How well do first-principles methods describe tetragonal Y2Ge2O7?

Volume. Measurements give 13.01 Å³/atom (295 K, diffraction) and 13.02 Å³/atom (diffraction). Calculations give 12.77 Å³/atom with HSEsol, 13.07 Å³/atom with HSE06 and 13.1 Å³/atom with r2SCAN.